DFT results

Q: What does r2SCAN+rVV10 give for CsInTe2 (C2/c)?
A: The magnetization M is 0.00 Bohr magnetons per atom.

Task: estimate the DFT-r2SCAN result for Rh2CoSn (Fm-3m).
Answer: magnetization M 0.72 Bohr magnetons per atom
In experiments on Rh2CoSn (I4/mmm), the saturation moment per atom is 0.61 μB.

Q: What does r2SCAN+U give for tetragonal BeMnSiO4 (I-4, No. 82)?
A: The magnetization M is 0.00 Bohr magnetons per atom.

Task: estimate the DFT-HSE06 result for Li2ZnSiSe4 (I-4).
Answer: magnetization M 0.00 Bohr magnetons per atom

Q: What does DFT-r2SCAN give for orthorhombic GdPtGa (Pnma, No. 62)?
A: The magnetization M is 0.00 Bohr magnetons per atom.

Q: What does DFT-r2SCAN give for tetragonal Nb2WAu2 (I4/mmm, No. 139)?
A: The magnetization M is 0.00 Bohr magnetons per atom.

Q: What does r2SCAN+rVV10 give for VBr2 (R-3m)?
A: The magnetization M is 0.00 Bohr magnetons per atom.

Task: estimate the DFT-r2SCAN result for monoclinic cadmium arsenate (C2/m, No. 12).
Answer: magnetization M 0.00 Bohr magnetons per atom

Task: estimate the DFT-PBE result for rhombohedral strontium carbonate (R32, No. 155).
Answer: magnetization M 0.00 Bohr magnetons per atom

Task: estimate the r2SCAN+rVV10 result for monoclinic Eu2InAlS5 (Cm, No. 8) (remark: the magnetic order is undecided).
Answer: magnetization M 1.55 Bohr magnetons per atom

Q: What does DFT-r2SCAN give for triclinic CaReO3 (P-1, No. 2)?
A: The magnetization M is 0.00 Bohr magnetons per atom.

Q: What does DFT-r2SCAN give for monoclinic RhGe3P3 (Cm, No. 8)?
A: The magnetization M is 0.00 Bohr magnetons per atom.

Task: estimate the r2SCAN+U result for tetragonal VOBrF (P4mm, No. 99).
Answer: magnetization M 0.00 Bohr magnetons per atom

Task: estimate the DFT-r2SCAN result for MgTi6Al (P-6m2).
Answer: magnetization M 0.01 Bohr magnetons per atom

Task: estimate the DFT-r2SCAN result for orthorhombic Ti2MoSi6 (Fddd, No. 70).
Answer: magnetization M 0.00 Bohr magnetons per atom

Task: estimate the DFT-r2SCAN result for rhombohedral calcium orthoborate (R-3c, No. 167).
Answer: magnetization M 0.00 Bohr magnetons per atom

Task: estimate the DFT-r2SCAN result for monoclinic Cs3CuBr2F3 (P2/m, No. 10).
Answer: magnetization M 0.00 Bohr magnetons per atom

Q: What does r2SCAN+rVV10 give for hexagonal lead fluoride (P63/mmc, No. 194)?
A: The magnetization M is 0.00 Bohr magnetons per atom.

Q: What does DFT-r2SCAN give for triclinic nickel diphosphide (P-1, No. 2)?
A: The magnetization M is 0.00 Bohr magnetons per atom.

Task: estimate the DFT-PBE result for hexagonal Gd6BSb2 (P-62m, No. 189).
Answer: magnetization M 5.22 Bohr magnetons per atom

Q: What does DFT-r2SCAN give for monoclinic CsAlSe2 (C2/c, No. 15)?
A: The magnetization M is 0.00 Bohr magnetons per atom.

Task: estimate the DFT-r2SCAN result for hexagonal BaNi3In5 (P6/mmm, No. 191).
Answer: magnetization M 0.04 Bohr magnetons per atom

Q: What does r2SCAN+rVV10 give for trigonal Pb2AlBr7 (P31m, No. 157)?
A: The magnetization M is 0.00 Bohr magnetons per atom.

Q: What does DFT-r2SCAN give for Mg3NbB6 (R3m)?
A: The magnetization M is 0.00 Bohr magnetons per atom.